{"compound": "L12 TaRh3", "space_group": "Pm-3m", "system": "-1.2% uniaxial strain along [110]", "method": "DFT (PBEsol)", "DOS near E_F (about ±0.2 eV) [states/eV per atom]": 0.515, "mean magnitude of the group velocity on the Fermi surface [10⁵ m/s]": 5.412, "elastic strain energy [meV/atom]": 3.136, "uniaxial normal stress (compression negative) [GPa]": -5.792}
{"compound": "RuCu4Al5", "space_group": "P4/mmm", "method": "WC", "DOS near E_F (about ±0.2 eV) [states/eV per atom]": 0.211}
{"compound": "AlMgCu6", "space_group": "P-6m2, No. 187", "method": "PET-OMAD-S (machine-learned potential)", "G_VRH [GPa]": 50.71, "E_VRH [GPa]": 133.2, "stiffness matrix element C11 [GPa]": 187.9, "stiffness matrix element C12 [GPa]": 90.28, "stiffness matrix element C13 [GPa]": 71.41, "stiffness matrix element C33 [GPa]": 226.8}
{"compound": "Ta4Pd3Pt3", "space_group": "Cmmm", "method": "r2SCAN meta-GGA", "mean Pt–neighbor distance (12 nearest neighbors) [angstrom]": 2.832}
{"compound": "GaBP2", "space_group": "P3m1, No. 156", "method": "SOGGA11", "remark": "without LO-TO splitting", "top zone-centre optical mode [cm^-1]": 712}
{"compound": "PtSn3O8", "space_group": "Immm, No. 71", "method": "PET-OMAD-S (machine-learned potential)", "volume per atom [Å³ per atom]": 11.8}
{"compound": "beta-silicon nitride", "space_group": "P63/m, No. 176", "measured": "Si3N4 (cubic spinel, Fd-3m): band gap = 4.8 eV (powder, soft X-ray absorption and emission spectroscopy)", "method": "PBEsol+D3(BJ)", "calculated smallest valence-to-conduction band gap at the same k-point [eV]": 4.326}
{"compound": "InGaBAlP4", "space_group": "Pm", "method": "r2SCAN meta-GGA", "mean Ga–neighbor distance (4 nearest neighbors) [angstrom]": 2.379, "mean B–neighbor distance (4 nearest neighbors) [angstrom]": 2.127}
{"compound": "B5N4P", "space_group": "I-4, No. 82", "system": "+2.4% uniaxial strain along [001]", "method": "r2SCAN meta-GGA", "average transverse strain [%]": -0.415}
{"compound": "barium orthogermanate", "space_group": "Pnma, No. 62", "method": "r2SCAN+rVV10", "E_form [eV/atom]": -2.78}
{"compound": "nickel dioxide", "space_group": "P63mc, No. 186", "system": "-1.5% biaxial strain in the (0001) plane", "method": "rVV10", "remark": "doubtful: it relaxed to a cell whose proportions differ from the given one's by over 8%", "volume per atom [Å³ per atom]": 9.9}
{"compound": "Ag3Al5", "space_group": "Cmm2", "method": "PET-MAD-S 1.6 (machine-learned potential)", "G_VRH [GPa]": 27.37, "E_VRH [GPa]": 74.79, "Poisson's ratio (Voigt–Reuss–Hill average)": 0.366, "longitudinal sound velocity v_l (polycrystalline) [km s⁻¹]": 4.719, "transverse elastic wave velocity in the polycrystal [km s⁻¹]": 2.167, "θ_D from elastic constants [K]": 286.6}
{"compound": "Ni2SrSi2", "space_group": "I4/mmm, No. 139", "system": "-3.6% biaxial strain in the (001) plane, other dimensions held", "method": "MACE-MPA-0 (machine-learned potential)", "remark": "without LO-TO splitting", "top zone-centre optical mode [cm^-1]": 311}
{"compound": "Zn2Mg2S3Se", "space_group": "Pm, No. 6", "system": "-0.8% uniaxial strain along [010]", "method": "r2SCAN meta-GGA", "volume per atom [Å³ per atom]": 21.9}
{"compound": "Zr2B", "space_group": "R3m", "method": "HSE06 hybrid DFT", "DOS near E_F (about ±0.2 eV) [states/eV per atom]": 0.430}
{"compound": "Pt3PdS8", "space_group": "P-3m1, No. 164", "method": "r2SCAN+D3(BJ)", "E_form [eV/atom]": -0.47}
{"compound": "ZnCa3O4", "space_group": "Pm-3m, No. 221", "method": "DFT (PBEsol)", "remark": "doubtful", "average high-frequency dielectric constant": 4.917, "zero-frequency electronic refractive index (directional average)": 2.217}
{"compound": "gadolinium pyrosilicate", "space_group": "C2/m, No. 12", "system": "at 10 GPa", "measured": "Gd2Si2O7 (P-1) at ambient pressure: volume = 12.29 Å³/atom (diffraction)", "method": "BEEF-vdW", "volume per atom [Å³ per atom]": 12.9}
{"compound": "Sr2SnPbO6", "space_group": "Cm", "method": "vdW-DF", "E_form [eV/atom]": -2.07}
{"compound": "Cd2SnSiP4", "space_group": "I-4", "system": "-1.2% biaxial strain in the (110) plane", "method": "mBEEF", "calculated energy band gap [eV]": 1.76}
{"compound": "ScNiC2", "space_group": "Amm2", "method": "DFT (PBEsol)", "Poisson's ratio (Voigt–Reuss–Hill average)": 0.262, "longitudinal sound velocity v_l (polycrystalline) [km s⁻¹]": 7.992, "transverse elastic wave velocity in the polycrystal [km s⁻¹]": 4.537, "θ_D from elastic constants [K]": 689.4}
{"compound": "SrHfO3", "space_group": "Cmcm", "measured": "SrHfO3 (Pnma): formation enthalpy = -1784 kJ/mol, or -3.697 eV/atom (298 K, Kubaschewski's thermochemical tables)", "method": "r2SCAN+D3(BJ)-ATM", "E_form [eV/atom]": -3.59}
{"compound": "orthorhombic antimony(III) selenide", "space_group": "Pnma, No. 62", "system": "-1% biaxial strain in the (100) plane", "method": "HSE06+D3", "lowest zone-centre optic mode frequency (negative when imaginary) [cm^-1]": 15.97}
{"compound": "PbSn2Ca3Te6", "space_group": "C2/m, No. 12", "method": "r2SCAN meta-GGA", "calculated energy band gap [eV]": 0.67}